First-principles data

[r²SCAN+D3(BJ)] stibnite Sb2S3 (space group Pnma), sheet, 2 layers: valence band maximum below the vacuum level = 5.61 eV
[HSE06] Nb2AsP (space group No. 5), v(As) (q = 0) center (site 2 of 2), supercell of 36 atoms: calculated HOMO-LUMO gap = 0.000 eV
[r2SCAN] NiCu2Si (space group No. 119): a-axis length = 3.612 Å, c-axis lattice parameter = 6.825 Å, theoretical density = 7.975 g/cc, nearest-neighbor distance averaged over all atoms = 2.485 Å, shortest interatomic contact = 2.485 Å
[r²SCAN+SOC] Au2Pd3Sn2(001) slab (space group No. 12), 6.5 Å slab: calculated band gap = 0.00 eV
[r2SCAN] MnFe3PtNi3 (space group No. 44): V/N = 12.2 Å³ per atom
[PBEsol] Sr2Pd3ZnAlGa3 (space group No. 8): calculated band gap = 0.00 eV
[r2SCAN] Sc4PdGa3 (space group Pmm2), Nb substituting for Sc (next to 7 Ga), 1 in 16: a-axis length = 3.505 Å, lattice parameter b = 4.175 Å, c-axis lattice parameter = 10.43 Å, average bond length at the dopant site (7 nearest neighbors) = 2.787 Å, ΔV/V (per-atom volumes) = -1.244 %
[MACE-MPA-0 (machine-learned potential)] barium sulfate (BaSO4) (space group No. 62): V/N = 15.2 Å³ per atom [measured: volume 14.45 Å³/atom (diffraction)]
[HISS] Rb2TiCl4Br2(100) slab (space group No. 139), 14.3 Å slab: E_vac − E_CBM = 4.34 eV
[MACE-MPA-0 (machine-learned potential)] CsNaPH(11-20) slab (space group No. 156), 15.2 Å slab: surface energy = 0.29 J/m2
[PET-MAD-S 1.6 (machine-learned potential)] YWN3 (space group C2/c), (001) surface, 5.8 Å film: surface energy = 1.49 J/m2
[r²SCAN+rVV10] CoPt2Al4 (space group R-3m): mean density of states in a window of roughly ±0.2 eV centred on E_F = 0.150 states/eV per atom
[rVV10] NbPo2H (space group No. 160), 2D slab, 1-layer: valence band maximum below the vacuum level = 4.49 eV
[HISS] Ta4B3Sn (space group No. 194), v(B) (q = 0) center (site 1 of 2), supercell of 48 atoms: mean density of states in a window of roughly ±0.4 eV centred on E_F = 0.238 states/eV per atom
[PET-OMat-S (machine-learned potential)] Rh5Co (space group No. 164): lowest zone-centre optic mode frequency (negative when imaginary) = 70.26 cm^-1
[PBEsol+D3(BJ)] Rb2MgCl2Br2(100) slab (space group No. 139), 12.5 Å slab (remark: doubtful: it includes the strain energy of another functional's geometry): surface energy = 0.43 J/m2
[PET-OMat-S+D3(BJ) (machine-learned potential)] Ca2MgSbBi(010) slab (space group No. 36), 8.7 Å slab: surface energy = 0.72 J/m2
[r2SCAN] Mg2La (space group No. 194), La(Mg) (q = 0) center (site 2 of 2), supercell of 36 atoms: mean density of states in a window of roughly ±0.4 eV centred on E_F = 0.986 states/eV per atom
[rVV10] UAs (space group Fm-3m): magnetic moment per atom = 1.15 μB per atom
[r2SCAN] RhCu5 (space group No. 65), v(Rh) (q = 0) center, Cu-rich limit, 36-atom supercell: formation enthalpy = 1.18 eV
[HSE06] double perovskite Sr2CaMoO6, Ag(Ca) center, 1/4 substitution (remark: doubtful): calculated max. energy gap near E_F = 1.263 eV [measured: undoped Sr2CaMoO6 (P21/c): optical gap 2.7 eV (at room temperature, from the onset of optical absorption)]
[PBEsol] Cu3Au-type AuAg3: V/N = 16.7 Å³ per atom
[MACE-MPA-0 (machine-learned potential)] TiNi3Zn2 (space group No. 123): formation energy = -0.30 eV/atom
[r2SCAN] WSSe (space group Pnma), sheet, 2 layers: calculated smallest valence-to-conduction band gap at the same k-point = 1.778 eV [measured: WSSe (alloy, P63/mmc): optical gap 1.77 eV (1 layer, micro-photoluminescence peak)]